According to rev-vdW-DF2, InPdPtSc (F-43m, no. 216) ((111) biaxial strain, ε = -3.6%) has a volume per atom of 17.0 A^3/atom.
At the DFT-PBEsol level, Zn3Be2SSe4 (R3m, no. 160) shows a volume per atom of 19.5 A^3/atom.
Experimentally, InAgCs2Cl6 (Fm-3m) has a volume of 28.68 Å³/atom (213 K, diffraction). At the PET-OMAD-S (machine-learned potential) level, InAgCs2Cl6 double perovskite (Fm-3m, no. 225) shows a volume per atom of 28.0 A^3/atom.
At the DFT-PBEsol level, NaCl-type HfC ((111) biaxial strain, ε = +3%) shows a volume per atom of 12.8 A^3/atom.
Experimentally, unstrained RuO2 (P42/mnm) has a volume of 10.46 Å³/atom (diffraction). At the DFT-HSE06 level, RuO2 (P42/mnm, no. 136) (under uniaxial strain of +0.5% in the [100] direction) shows a volume per atom of 10.2 A^3/atom.
At the BEEF-vdW level, HgMn2Y (R3m, no. 160) (remark: doubtful) shows a volume per atom of 20.6 A^3/atom.
According to MACE-MPA-0+D3(BJ) (machine-learned potential), HfAg3NaS4 (P-43m, no. 215) has a volume per atom of 24.5 A^3/atom.
According to DFT-HSE06, Zn3Cd2SSe4 (R3m, no. 160) ((11-20) biaxial strain, ε = -4.5%) has a volume per atom of 23.5 A^3/atom.
According to HSE12, GaB3As4 (R3m, no. 160) (P = 10 GPa) has a volume per atom of 14.5 A^3/atom.
At the DFT-PBEsol level, Na2BaP2 (I4/mmm) shows a volume per atom of 24.3 A^3/atom.
At the DFT-r2SCAN level, Rb3CsSb2F10 (Amm2, no. 38) shows a volume per atom of 19.6 A^3/atom.
At the PET-MAD-S 1.6 (machine-learned potential) level, BaLiAs (P63/mmc, no. 194) shows a volume per atom of 27.2 A^3/atom.
According to optPBE-vdW, HgSc2SeTe3 (P1) has a volume per atom of 36.0 A^3/atom.
At the PET-OMAD-S (machine-learned potential) level, Ga2In2P3As (R3m, no. 160) shows a volume per atom of 23.4 A^3/atom.
According to DFT-PBEsol, In2GaAlSb4 (Amm2) has a volume per atom of 31.6 A^3/atom.
According to DFT-PBEsol, In2GaNAs2 (P3m1) has a volume per atom of 21.7 A^3/atom.
At the r2SCAN+D4 level, In3Ga2P4Sb (R3m) (-0.8% biaxial strain in the (0001) plane) shows a volume per atom of 24.6 A^3/atom.
At the SevenNet-l3i5 (machine-learned potential) level, Pt4Si5Ge3 (P-43m) shows a volume per atom of 16.8 A^3/atom.
According to DFT-r2SCAN, TiOsTe (F-43m) has a volume per atom of 19.3 A^3/atom.
According to DFT-PBEsol, chalcopyrite SnMgAs2 (I-42d, no. 122) has a volume per atom of 27.6 A^3/atom.
At the rVV10 level, SiBr2Cl (C2/m, no. 12) (P = 1 GPa) shows a volume per atom of 29.1 A^3/atom.
At the DFT-PBEsol level, Ba4N2HI (R-3m) (+1.5% uniaxial strain along [0001]) shows a volume per atom of 26.9 A^3/atom.
At the PET-OMAD-S (machine-learned potential) level, Li2YSbSe4 (P2/m) shows a volume per atom of 22.4 A^3/atom.
According to HSE03, Fe6WMoSi4 (I4/mmm, no. 139) has a volume per atom of 10.9 A^3/atom.
According to SevenNet-l3i5 (machine-learned potential), NiRuMoNb (P-1, no. 2) has a volume per atom of 14.7 A^3/atom.
Experiment gives TaYO4 (P2/c) a volume of 12.25 Å³/atom (diffraction). According to DFT-PBEsol, M-type TaYO4 has a volume per atom of 12.1 A^3/atom.
According to vdW-DF2, Hg2SbPO4I2 (Pm) has a volume per atom of 25.0 A^3/atom.
According to DFT-r2SCAN, Li2PbGeSe2S2 (Fmm2) has a volume per atom of 22.4 A^3/atom.
At the DFT-r2SCAN level, Sn2InAg (P4/mmm, no. 123) shows a volume per atom of 24.3 A^3/atom.
According to DFT-HSE06, Cs4H4S2TeSe (Cm, no. 8) has a volume per atom of 35.5 A^3/atom.
According to DFT (LDA), ScRbTe2 (R3m, no. 160) has a volume per atom of 31.9 A^3/atom.
At the DFT-r2SCAN level, ordered Sr0.75Ca0.25Br2 (I4/mmm, no. 139) (under uniaxial strain of +3% in the [001] direction) shows a volume per atom of 33.6 A^3/atom.